First-principles data

Formula; Symmetry; System; Functional; Remark; Result; expt.
Mn₂Si₂O₈Te; Cm; -; r2SCAN+U; -; heat of formation -2.34 eV/atom; -
calcium iridate; P2₁/m; -; r²SCAN; -; "ρ 8.20 g cm⁻³; E_hull (compound itself excluded from the hull) 46 meV atom⁻¹; E_coh 5.40 eV/atom; density of states at the Fermi level 0.24 per eV per atom"; -
MgSc8In22TcS48; R3; element: S; r2SCAN, initial state alone; -; "site-averaged S 2p3/2 BE (initial-state approximation) 159.82 eV; largest initial-state S 2p3/2 core-level shift between any two sites 0.42 eV"; -
Ni9Co2O12; C2/m; -; r2SCAN+U; -; "largest atom-resolved magnetic moment 1.65 Bohr magnetons; volume magnetization μ0M 0.00 T; energy gain of the FM state over the most stable alternative spin configuration -86 meV per magnetic atom"; -
Ta₂Al₃Gd₄TlO₁₆; P2₁/c; -; r²SCAN; the magnetic order is undecided; "largest atom-resolved magnetic moment 6.87 Bohr magnetons; volume magnetization μ0M 0.00 T; energy gain of the FM state over the most stable alternative spin configuration -2 meV per magnetic atom"; -
Hf4WC5; P63/mmc; -; r²SCAN; -; magnetic moment 0.00 μB/atom; -
MgSi₂C₂; R3̄m; -; r²SCAN; -; ε_elec from r2SCAN 7.89; -
Pt₆La₄O₁₉; Pn3̄; -; r²SCAN; -; magnetic moment 0.07 μB/atom; -
Pd₂V₄C₃ (0001); P3̄m1; -; r²SCAN; -; *CO adsorption energy ΔE from r2SCAN -1.13 eV; -
SiTeS; P2₁/c; -; a fit to the RPA's screening (on r2SCAN's bands); -; screening parameter 1.17 Å⁻¹; -
AgAu2TaTe4; P3m1; (01-11) surface; r2SCAN+rVV10; perhaps lowered by a distortion; surface formation energy 0.34 J m⁻²; -
CsTa2O5F; Pna21; -; r²SCAN; -; K0 100 GPa; -
Pt2Sc2O7; Imma; -; r²SCAN; -; volume per atom 10.9 Å³/atom; -
AuPt₅Ti₅YGe₆; Pmm2; -; GGA-PBEsol; -; heat of formation -0.83 eV/atom; -
MoZn4In8Sn3P15O; Pm; -; r²SCAN; -; heat of formation -0.31 eV/atom; -
RuCoY₂ (111); Fm3̄m; -; r²SCAN; -; surface formation energy 1.42 J m⁻²; -
Zn₂Hf₂GeSi; I4mm; -; r²SCAN; -; heat of formation -0.48 eV/atom; -
V₉SiO₂₅; P1̄; -; r2SCAN+U; -; "ρ 3.36 g cm⁻³; E_hull (compound itself excluded from the hull) 74 meV atom⁻¹"; -
InK₃O₃; C2/m; -; r²SCAN; -; "rigidity modulus 15 GPa; E 40 GPa"; -
Te₂SO₇; Pmn2₁; -; HSE; -; computed smallest direct gap 5.01 eV; -
indium sesquioxide; Pnma; -; r²SCAN; -; heat of formation -1.63 eV/atom; In2O3 (Ia-3): formation enthalpy -221.3 kcal/mol (298 K)
germanium oxide; Cm; -; r²SCAN; -; volume per atom 9.6 Å³/atom; GeO2 (P42/mnm): volume 9.20 Å³/atom (diffraction)
langbeinite-type Mo₃Mg₂Cs₂O₁₂; -; -; NEVPT2; -; "Ni²⁺ ³A_2 → ³T_2 transition energy 0.96 eV; Ni²⁺ ³A_2 → ³T_1(F) transition energy 1.63 eV; E(³T_1(P)) of Ni²⁺ 3.27 eV"; -
TiZrSr₂N₄ (001); P4mm; -; r²SCAN; -; surface formation energy 0.82 J m⁻²; -